First-principles data

Formula; Space group; Case; Method; Remark; Result; expt.
CdI2-type palladium ditelluride; -; under uniaxial strain of -2.25% in the [0001] direction, other dimensions fixed; HSE; -; computed energy band gap 0.00 eV; unstrained PdTe2 (P-3m1): band gap = 0 eV (a metal, no gap)
orthorhombic CaTlAlS4; Cmcm, No. 63; -; PET-MAD-S 1.6 (machine-learned potential); -; ΔHf -1.23 eV atom⁻¹; -
CaPb2Br6; C2/m; -; DFT-LDA; doubtful: it includes the strain energy of another functional's geometry; ΔHf -1.56 eV atom⁻¹; -
monoclinic Rb4H4TeSSe2; Cm, No. 8; -; optPBE-vdW; -; ΔHf -0.73 eV atom⁻¹; -
rhombohedral Sc2In2YN5; R-3m, No. 166; -; PET-OMAD-S (machine-learned potential); -; "C44 100.4 GPa; VRH Poisson's ratio 0.243; polycrystalline longitudinal elastic wave velocity vl 7.108 km/s; aggregate shear-wave velocity VS 4.143 km/s; θD from the mean sound velocity 592.2 K"; -
cubic CaCu4Sn; F-43m, No. 216; -; MACE-MPA-0 (machine-learned potential); -; "isotropic shear modulus μ (Hill approximation) 29.91 GPa; Hill-averaged Young's modulus 79.69 GPa; C11 108.0 GPa; C12 64.62 GPa; C44 37.10 GPa; VRH Poisson's ratio 0.332"; -
orthorhombic Zr3SiSe; Cmcm, No. 63; (001)-plane biaxial strain: +0.8%; HISS; -; computed energy band gap 0.00 eV; -
tetragonal SrZnGaGe2; I-4m2, No. 119; -; PET-MAD-S 1.6 (machine-learned potential); "doubtful: it relaxed to a cell whose proportions differ from the given one's by over 8%; without LO-TO splitting"; highest-frequency Γ mode without LO–TO splitting 186 cm^-1; -
L12 TaRh3; Pm-3m; -; r²SCAN; -; "D(E) averaged from about 0.2 eV below to about 0.2 eV above EF 0.492 states/eV per atom; average band velocity magnitude at EF 5.594 10⁵ m/s; free-carrier plasma energy averaged over all directions 5.652 eV; orientation-averaged ρλ product 9.998 10⁻¹⁶ Ω m²"; -
hexagonal ThTlInF6; P-6, No. 174; -; N12; -; computed energy band gap 2.85 eV; -
orthorhombic TaPd2; Immm, No. 71; -0.75% strain applied along the [001] axis; r²SCAN; without LO-TO splitting; highest-frequency Γ mode without LO–TO splitting 209 cm^-1; -
cubic Au7Ge; Fm-3m, No. 225; -; GGA-PBEsol; -; computed energy band gap 0.00 eV; -
L10 PdCu; -; -; GGA-PBEsol; -; "isotropic shear modulus μ (Hill approximation) 52.16 GPa; Hill-averaged Young's modulus 143.0 GPa; C11 206.6 GPa; C12 173.4 GPa; C44 104.9 GPa; energy relative to the CsCl-type phase 0.92 meV/atom"; -
hexagonal ordered Mo0.75W0.25N; P-6m2, No. 187; -0.8% strain applied along the [11-20] axis; HSE; -; computed energy band gap 0.00 eV; -
monoclinic BaLaN4; C2, No. 5; -; PET-OMAD-S (machine-learned potential); -; frequency of the lowest Γ-point optical mode (negative values denote imaginary frequencies) 77.40 cm^-1; -
rhombohedral SnSiO3; R-3, No. 148; -; GGA-PBEsol; -; "direction-averaged n(0) 2.147; optical birefringence (extraordinary minus ordinary) 0.008"; -
triclinic Cs3ZnF6; P-1, No. 2; -; GGA-PBEsol; without LO-TO splitting; highest-frequency Γ mode without LO–TO splitting 414 cm^-1; -
HfPt4; I4/m; -; MS0; -; D(E) averaged from about 0.2 eV below to about 0.2 eV above EF 1.026 states/eV per atom; -
rhombohedral Ba2Mg3Ge; R-3m, No. 166; -; r²SCAN; -; frequency of the lowest Γ-point optical mode (negative values denote imaginary frequencies) 55.10 cm^-1; -
Ta2Ti3C2N3; P3m1; -; r2SCAN+SOC; -; "D(E) averaged from about 0.2 eV below to about 0.2 eV above EF 0.477 states/eV per atom; maximum site-projected spin moment 0.634 Bohr magnetons; largest absolute orbital contribution to an atom's magnetic moment 0.023 Bohr magnetons"; -
hexagonal Ti3IrGa5; P-62m, No. 189; -; PET-OMat-S (machine-learned potential); -; "C44 78.42 GPa; VRH Poisson's ratio 0.313; polycrystalline longitudinal elastic wave velocity vl 4.900 km/s; aggregate shear-wave velocity VS 2.557 km/s; θD from the mean sound velocity 337.2 K"; -
monoclinic In2Al2N3P; Cm, No. 8; under uniaxial strain of +1.5% in the [001] direction, other dimensions fixed; GGA-PBEsol; -; "strain energy 2.147 meV/atom; uniaxial stress (tension positive) 3.030 GPa"; -
rhombohedral KYS2; R-3m, No. 166; -; r2SCAN+D3(BJ)-ATM; -; "frequency of the lowest Γ-point optical mode (negative values denote imaginary frequencies) 111.5 cm^-1; orientationally averaged electronic relative permittivity εr,∞ 4.456; direction-averaged n(0) 2.111; optical birefringence (extraordinary minus ordinary) -0.245"; -
monoclinic rubidium hydrogen sulfide; P21/m, No. 11; (010)-plane biaxial strain: +0.75%; r²SCAN; -; maximum distance from S to its first-shell neighbors 1.345 Å; -